zinc-blende GaSb (F-43m): theory against experiment

C12. Calculations give 31.27 GPa with DFT (PBE), 36.8 GPa with DFT (r2SCAN), 31.8 GPa with optB88-vdW, 37.83 GPa with PBEsol+D3, 41.84 GPa with PBEsol+D3(BJ), 38.43 GPa with PET-MAD-S 1.6+D3(BJ) (machine-learned potential), 36.7 GPa with PBE+D3(BJ), 39.7 GPa with r2SCAN+rVV10 and r2SCAN, 22.7 GPa with BLYP, 36.86 GPa with DFT (PBEsol), 37.9 GPa with PBE0, 36.7 GPa with hybrid DFT (HSE06), 39.64 GPa with DFT (LDA) and 33.5 GPa with vdW-DF3-opt2. Measurements give 40.4 GPa (cubic, 298 K) and 40.2 GPa (zincblende, 300 K).

Electron mobility at 300 K. Calculations give 34500 cm²/(V s) with PBEsol on HSE06 bands + SOC. Experiment gives 4000 cm²/(V s) (ZnS type), 5000 cm²/(V s) (295 K), 3000 cm²/(V s) (300 K, handbook's upper value for pure samples) and 3800 cm²/(V s) (zinc blende, 300 K, Hall mobility).

Young's modulus. Calculations give 68.73 GPa with revPBE, 68.47 GPa with rev-vdW-DF2, 70.84 GPa with DFT (PBE), 74 GPa with PET-OMat-S (machine-learned potential), 88.1 GPa with hybrid DFT (HSE06), 84.06 GPa with DFT (r2SCAN), 73.23 GPa with vdW-DF-cx, 83.48 GPa with DFT (LDA), 85.2 GPa with OFR2, 68.3 GPa with RPBE, 76.94 GPa with DFT (PBEsol), 66.21 GPa with MACE-MPA-0+D3(BJ) (machine-learned potential), 81.41 GPa with PBEsol+D3(BJ) and 89.7 GPa with PBE0. Experiment gives 85 GPa (polycrystal, 298 K).